{"compound": "Ga3AsSb2 (100) surface", "space_group": "I-4m2", "system": "d_slab = 6.3 Å", "method": "HSE03", "ionisation energy [eV]": 4.9}
{"compound": "NbW2CN2 (100) surface", "space_group": "C2", "system": "d_slab = 9.1 Å", "method": "DFT-r2SCAN", "surface energy [J m-2]": 3.2}
{"compound": "PbSnO2", "space_group": "P4/nmm", "system": "2D slab, 1L", "method": "PBE+D3(BJ)", "calculated band gap Eg [eV]": 2.5}
{"compound": "molybdenum monocarbide", "system": "thin (11-20)-oriented layer, film thickness ~7 Å", "method": "DFT-r2SCAN", "electron work function [eV]": 4.3}
{"compound": "gallium arsenide", "system": "thin (10-10)-oriented layer, ca. 10 Å thick, outermost arsenic exchanged for phosphorus", "method": "HSE06@PBE", "E_vac − E_CBM [eV]": 3.8}
{"compound": "Cd4HgTe2Se3", "space_group": "Cm", "method": "PET-OMat-S+D3(BJ) (machine-learned potential)", "incompressibility [GPa]": 45}
{"compound": "ordered Hf0.75Ti0.25S2", "space_group": "P2/m", "system": "2D slab, 1L", "method": "DFT-HSE06", "calculated band gap Eg [eV]": 1.6}
{"compound": "Pt2Ni", "space_group": "P-3m1", "method": "DFT-PBE", "average DOS within approximately ±0.2 eV of the Fermi level [states/eV per atom]": 1.452, "mean Fermi velocity ⟨vF⟩ [10⁵ m/s]": 3.488, "spin polarization ratio near the Fermi energy [%]": -46.23, "maximum local spin moment [μ_B]": 0.845}
{"compound": "tetradymite-type Bi2Te2Se", "space_group": "R-3m", "system": "sheet, 2 layers", "method": "PBE+D3(BJ)", "electron band mass [m₀]": 0.08}
{"compound": "alpha-cristobalite SiO2", "space_group": "P41212", "system": "(001) surface, 5.3 Å film", "method": "RPBE", "calculated band gap Eg [eV]": 3.3, "experimental value": "bulk SiO2 (amorphous, fused silica): band gap 9.0 eV (298 K)"}
{"compound": "rock-salt AgCl", "space_group": "Fm-3m", "system": "Hg substituting for Ag, 25% Hg", "method": "DFT-PBE", "a [angstrom]": 5.723, "⟨dNN⟩ (dopant site, 6-fold coordination) [angstrom]": 2.861, "lattice volume change on a per-atom basis [%]": 6.407}
{"compound": "Li4MgHg2Ge (11-20) surface", "space_group": "R3m", "system": "d_slab = 9.1 Å", "method": "r²SCAN+SOC", "average DOS within approximately ±0.2 eV of the Fermi level [states/eV per atom]": 0.230}
{"compound": "TaMoN", "space_group": "P4/nmm", "system": "(100) surface, 6.1 Å film", "method": "DFT-PBEsol", "surface energy [J m-2]": 3.4}
{"compound": "germanium telluride", "space_group": "P4/nmm", "method": "DFT-PBEsol", "a [angstrom]": 4.177, "unit cell dimension c [angstrom]": 5.899, "density [g/cm^3]": 6.460, "mean nearest-neighbor separation [angstrom]": 2.944, "shortest interatomic distance [angstrom]": 2.944, "experimental value": "GeTe (R3m): density 6.14 g/cm³"}
{"compound": "YScInN3 (110) surface", "space_group": "I4mm", "system": "d_slab = 4.7 Å", "method": "DFT-PBEsol", "surface energy [J m-2]": 1.0}
{"compound": "Co2Cu", "space_group": "P-3m1", "method": "DFT-PBEsol", "mean atomic volume [Å3/atom]": 11}
{"compound": "rock-salt scandium nitride", "space_group": "Fm-3m", "method": "WC", "mean atomic volume [Å3/atom]": 11, "experimental value": "volume 10.94 Å³/atom (diffraction)"}
{"compound": "Si5C2Ge3", "space_group": "I-4m2", "system": "(100) surface, 5.4 Å film", "method": "DFT-r2SCAN", "average DOS within approximately ±0.2 eV of the Fermi level [states/eV per atom]": 0.371}
{"compound": "Co2Ge", "space_group": "Pnma", "system": "(010) surface, 7.6 Å film", "method": "DFT-PBEsol", "electron work function [eV]": 4.8}
{"compound": "VNbSe4", "space_group": "P-6m2", "system": "molybdenum incorporated on the niobium sublattice (Mo_Nb), 1-in-4 replacement", "method": "DFT-PBE", "average DOS within approximately ±0.4 eV of the Fermi level [states/eV per atom]": 0.520, "spin polarization ratio near the Fermi energy [%]": -16.13, "cell spin magnetic moment [μ_B]": 3.575, "maximum local spin moment [μ_B]": 1.135}
{"compound": "ordered Ta0.5Nb0.5Cr2", "space_group": "F-43m", "system": "zirconium incorporated on the tantalum sublattice (ZrTa), 1-in-4 replacement", "method": "DFT-PBEsol", "a [angstrom]": 6.884, "⟨dNN⟩ (dopant site, 16-fold coordination) [angstrom]": 2.904, "lattice volume change on a per-atom basis [%]": 1.047}
{"compound": "YScSi2O7", "space_group": "C2", "system": "bismuth incorporated on the silicon sublattice (BiSi), 1-in-6 replacement", "method": "vdW-DF-cx", "cell spin magnetic moment [μ_B]": 1, "maximum local spin moment [μ_B]": 0.332}
{"compound": "fluorite-type cobalt disilicide (111) surface", "system": "d_slab = 18.4 Å", "method": "DFT (LDA)", "electron work function [eV]": 5.3, "experimental value": "CoSi2 (Fm-3m): work function 4.55 eV (polycrystal)"}
{"compound": "alpha-lead(II) oxide", "space_group": "P4/nmm", "method": "HSE06@PBE", "calculated band gap Eg [eV]": 2.0, "experimental value": "band gap 1.94 eV (300 K, optical absorption)"}